Simulation summary

According to PBEsol, the (1 0 0) surface plane of TiNbO4 [I-4m2, no. 119] (7.8 Å film) has an average nearest-neighbor distance ⟨d_NN⟩ of 1.877 Å, a geometric slab thickness excluding atomic radii of 6.195 Å and a minimum nearest-neighbour distance of 1.781 Å.
According to PBE, N substituting for O (site 8 of 8) in Hf3ZrO8 [P1] (1 in 16) has an a of 5.089 Å, a unit-cell edge length b of 5.131 Å, a lattice constant c of 5.298 Å, an average nearest-neighbor distance at the 3-coordinate dopant site of 2.163 Å and a relative change in volume per atom of 0.646 %.
At the r²SCAN level, Al_Si in TaSi3Ge4 [P-43m, no. 215] (8.33% Al) (remark: doubtful) shows a density of electronic states g(E) within roughly 0.4 eV on either side of the Fermi level of 0.300 states/eV per atom.
At the r²SCAN+rVV10 level, Hf substituting for Zr in Zr2N [P42/mnm] (1 in 16) shows a density of electronic states g(E) within roughly 0.4 eV on either side of the Fermi level of 0.448 states/eV per atom.
At the PBEsol level, Sb_Hg in ordered Hg0.25Zn0.75S [P-4m2, no. 115] (under +1.2% of biaxial strain in the (001) plane (on the ordered crystal's own axes), 1 in 4) shows a substitution energy E_sub of 2.01 eV.
At the r²SCAN level, H_i[0] in ordered Hf0.5Ti0.5C [R-3m, no. 166] (28-atom cell, from the pure elements) shows a formation energy of 0.66 eV.
According to PBEsol, a (10-10)-oriented slab of TaN (tantalum nitride) (about 8 Å thick) has an a of 2.945 Å, a unit-cell edge length b of 5.573 Å, an average nearest-neighbor distance ⟨d_NN⟩ of 2.138 Å and a vertical distance between the top and bottom atoms of 6.370 Å.
At the PW91 level, Al4As2S3 [P-6m2, no. 187] shows a calculated bandgap of 0.00 eV.
According to PBE, Mn_Ni in CoNiSi4 [P4/mmm, no. 123] (1 in 4) has a substitution energy E_sub of 0.96 eV.
At the r²SCAN level, the (0 1 0) surface plane of ordered Ta0.25Nb0.75O2 [Cmmm, no. 65] (3.5 Å film) shows an E_surf of 1.36 J m⁻².
At the r²SCAN level, TiMoSi2 [Pmn21] (remark: doubtful: it includes the strain energy of another functional's geometry) shows an E_form of -0.52 eV/atom.
According to HSE06+D3(BJ), CdCl2 (cadmium chloride) [R-3m, no. 166] has a calculated direct band gap of 5.064 eV. When CdCl2 (R-3m) is measured, the band gap is 6.4 eV (single crystal, near-normal-incidence reflectance).
According to PBE, InGaAlAs3 [Imm2, no. 44] has an incompressibility of 58 GPa.
According to HSE06@PBE, the (0 1 0) surface plane of Ta2O5 (tantalum pentoxide) [Cmmm, no. 65] (6.6 Å film) has a calculated bandgap of 3.74 eV. As measured, bulk Ta2O5 (phase not stated) has a band gap of 3.9 eV.
According to PBE, a (110) film of HfPd2 (about 10 Å thick, with Mg for the outermost Pd) has a density of electronic states g(E) within roughly 0.2 eV on either side of the Fermi level of 0.627 states/eV per atom.
At the SevenNet-l3i5 (machine-learned potential) level, Mn2GaB [Pmn2_1, no. 31] (remark: without LO-TO splitting) shows an ω_max(Γ) of 632 cm⁻¹.
At the HSE06 level, the (1 0 0) surface plane of CuGaO2 (copper gallium oxide) [Pna2_1, no. 33] (13.3 Å film) shows an electron affinity (EA) of 4.63 eV.
According to LDA, Mg_Ga (site 1 of 4) in ordered In0.2Ga0.8As [R3m, no. 160] (1 in 16) has a calculated energy gap between occupied and unoccupied states of 0.000 eV.
At the rVV10 level, Sn4Ge4Te9S3 [P1, no. 1] shows an average Te nearest-neighbor distance of 2.650 Å.
According to LDA, the (0 1 0) surface plane of ScMnAu4 [C2/m, no. 12] (3.6 Å film) has an electron work function of 4.56 eV.
According to r²SCAN+rVV10, Ni3Ga4 [C2/m, no. 12] has an atomic volume of 14.0 Å3/atom. In the lab, Ni3Ga4 (Ia-3d) shows a volume of 13.27 Å³/atom (diffraction).
At the PBEsol+D3(BJ) level, the (11-20) surface plane of ordered Cd0.5Zn0.5Se [R3m, no. 160] (4.1 Å film) shows an electron affinity (EA) of 3.40 eV.
At the HSE06 level, Hg4TeSe3 [P-43m] shows a calculated bandgap of 0.00 eV.
At the PET-OMat-S (machine-learned potential) level, N_i[0] in PdPtTe2 [P-3m1, no. 164] (36-atom cell, from the pure elements) shows a formation energy of 2.69 eV.